DFT results

Within DFT-PBE, HfS2 [Pca21] is found to have an average volume per atom of 19.8 Å^3/atom. Within GFN1-xTB (tight binding), Ge3Si5 [Pmm2] is found to have an average volume per atom of 22.8 Å^3/atom. Within WC, SiTi [Cmmm, No. 65] is found to have an average volume per atom of 14.3 Å^3/atom. NbP [I41md] was studied in PET-OMat-S (machine-learned potential), where its average volume per atom equals 16.2 Å^3/atom. Within CHGNet 0.3.0 (machine-learned potential), ordered Sc₀.₅Al₀.₅N [C2/m, No. 12] ((001) plane strained biaxially by +3%) is found to have an average volume per atom of 10.4 Å^3/atom. MnCoPt [I4mm] (+0.5% biaxial strain in the (100) plane) was studied in DFT-PBEsol, where its average volume per atom equals 12.6 Å^3/atom. As measured, unstrained NaS (R-3m) has a volume of 26.23 Å³/atom (diffraction). β-NaS [P63/mmc] (-0.5% biaxial strain in the (0001) plane) was studied in PET-OMat-S (machine-learned potential), where its average volume per atom equals 22.4 Å^3/atom. Within Stillinger-Weber (force field), CdS₂Te₂Zn₃ [P4̄m2, No. 115] is found to have an average volume per atom of 25.1 Å^3/atom. CdSiP2 [I-42d] was studied in DFT-PBEsol, where its average volume per atom equals 20.9 Å^3/atom. Within PBE+U, Cs2KNi3F9 [P63/mmc] is found to have an average volume per atom of 15.3 Å^3/atom. Measurements on O3PbZr (Pbam) find a volume of 14.27 Å³/atom (100 K, diffraction). cubic perovskite O₃PbZr was studied in PW91, where its average volume per atom equals 14.6 Å^3/atom. Pt2Mo-type MoNi₂ [Immm, No. 71] was studied in DFT-PBEsol, where its average volume per atom equals 11.9 Å^3/atom.